Computed values

## Ba2TiSnO6 (space group Fm-3m), neutral O monovacancy (VO), 30-atom cell
HSEsol results
calculated width of the largest electronic gap close to E_F: 2.935 eV
calculated occupied-unoccupied gap: 2.935 eV

## GaAl4As3Sb2 (space group Cm)
HSE06@PBE results
calculated width of the largest electronic gap close to E_F: 1.475 eV
calculated occupied-unoccupied gap: 1.475 eV

## Zn3Si2GeN6 (space group P31m), Al atom occupying a Si lattice site (AlSi), 1 in 6
GGA-PBE results
calculated width of the largest electronic gap close to E_F: 0.203 eV
calculated occupied-unoccupied gap: 0.000 eV

## TlAlF4 (space group P4/mmm), O substituting for F (1-fold site), 12.5% O
HSE results
calculated width of the largest electronic gap close to E_F: 3.039 eV
calculated occupied-unoccupied gap: 0.000 eV
total spin moment per cell: 1 μ_B
maximum spin magnetic moment on a single atom: 0.658 μ_B

## Ba2OS (space group R-3m), neutral O monovacancy (VO), 28-atom cell
GGA-PBEsol results
remark: doubtful: the moment doesn't fit the electron count, so bands are partly filled on this k-mesh
calculated width of the largest electronic gap close to E_F: 1.462 eV
calculated occupied-unoccupied gap: 0.000 eV

## Li4SSe (space group R-3m), As atom occupying a S lattice site (AsS), 25% As
HSE results
calculated width of the largest electronic gap close to E_F: 1.768 eV
calculated occupied-unoccupied gap: 0.345 eV
total spin moment per cell: 1 μ_B
maximum spin magnetic moment on a single atom: 0.340 μ_B

## Ga2PAs (space group P3m1), Ge substituting for Ga (site 4 of 6), 1 in 18
HSEsol results
remark: doubtful
calculated width of the largest electronic gap close to E_F: 0.858 eV
total spin moment per cell: 0.499 μ_B
maximum spin magnetic moment on a single atom: 0.053 μ_B
observed: undoped GaP0.5As0.5 (alloy, F-43m): band gap 2.05 eV

## monoclinic ZrO2 (space group P21/c), neutral Zr vacancy, 24-atom cell
GGA-PBEsol results
calculated width of the largest electronic gap close to E_F: 3.069 eV
calculated occupied-unoccupied gap: 0.000 eV
observed: undoped ZrO2 (P21/c): band gap 5.5 eV

## MgZnO2 (space group Amm2), neutral O interstitial (O_i), under -0.5% of biaxial strain in the (10-10) plane, 32-atom cell
GGA-PBE results
calculated width of the largest electronic gap close to E_F: 1.445 eV
calculated occupied-unoccupied gap: 1.445 eV
observed: Mg0.5Zn0.5O (alloy): band gap 4.5 eV (film, metastable solid solution)

## BiSbSeTe2, neutral Sb monovacancy (VSb) in a sheet, 35-atom cell
HSE results
calculated width of the largest electronic gap close to E_F: 1.126 eV
calculated occupied-unoccupied gap: 0.189 eV
total spin moment per cell: 1 μ_B
maximum spin magnetic moment on a single atom: 0.171 μ_B

## SnSi2 (space group Cm)
PBE0 results
calculated width of the largest electronic gap close to E_F: 1.453 eV
calculated occupied-unoccupied gap: 1.453 eV

## Ga5P2As3 (space group I-4m2)
PBE+D3 results
calculated width of the largest electronic gap close to E_F: 0.716 eV
calculated occupied-unoccupied gap: 0.716 eV
observed: GaAs0.6P0.4 (alloy, F-43m): band gap 1.91 eV (300 K)